Relaxed structures from a DFT study of P on S's site in Sb2S3 (Pnma)

They can include metastable forms and reference structures, such as a clean host or a free molecule. Learned potentials proposed many of the starting structures, and made any amorphous part.

A periodic cell (PS35Sb24, charge -1), relaxed in DD-RSH-CAM:
60
Lattice="0 0 -11.2231 0 -11.4668 0 -11.522 0 0" pbc="T T T"
Sb -0.005 -10.297 -11.201
Sb -9.687 -6.983 -10.706
Sb -1.832 -6.976 -10.693
Sb -5.753 -6.842 -10.299
S -9.613 -1.471 -10.139
S -5.786 -1.466 -10.143
S -1.956 -1.469 -10.14
S -5.759 -9.155 -9.478
S -9.582 -9.129 -9.51
S -1.931 -9.133 -9.513
Sb -7.702 -2.557 -8.894
Sb -3.863 -2.553 -8.897
Sb -0.022 -2.538 -8.882
S -11.516 -6.254 -8.845
S -7.613 -6.202 -8.679
S -3.887 -6.21 -8.683
S -7.688 -0.571 -7.36
S -3.859 -0.568 -7.361
S -0.013 -0.55 -7.365
Sb -11.499 -8.17 -7.275
Sb -7.657 -8.175 -7.209
Sb -3.819 -8.182 -7.198
S -9.608 -3.43 -6.598
S -5.763 -3.437 -6.578
S -1.919 -3.43 -6.598
S -9.596 -7.138 -5.954
S -1.879 -7.132 -5.954
S -5.73 -7.211 -5.836
Sb -9.612 -1.18 -5.622
Sb -5.778 -1.171 -5.616
Sb -1.94 -1.18 -5.625
Sb -7.665 -4.551 -4.867
Sb -11.517 -4.549 -4.851
Sb -3.848 -4.547 -4.868
S -7.69 -10.068 -4.565
S -3.866 -10.064 -4.559
S -0.018 -10.019 -4.54
S -7.698 -2.299 -3.889
S -3.834 -2.298 -3.887
S -0.004 -2.297 -3.879
Sb -5.781 -8.995 -3.346
Sb -9.631 -8.982 -3.247
Sb -1.923 -8.982 -3.246
S -9.595 -5.184 -3.114
S -5.756 -5.16 -3.125
S -1.914 -5.182 -3.113
S -9.609 -10.973 -1.74
S -1.917 -10.969 -1.734
S -5.762 -10.948 -1.74
Sb -9.58 -3.202 -1.587
Sb -5.747 -3.178 -1.584
Sb -1.91 -3.2 -1.59
P 0 -8.028 -1.078
S -7.7 -8.056 -1.044
S -3.824 -8.054 -1.035
S -11.504 -4.275 -0.328
S -7.652 -4.274 -0.342
S -3.837 -4.272 -0.343
Sb -7.685 -10.272 -0.03
Sb -3.848 -10.267 -0.018
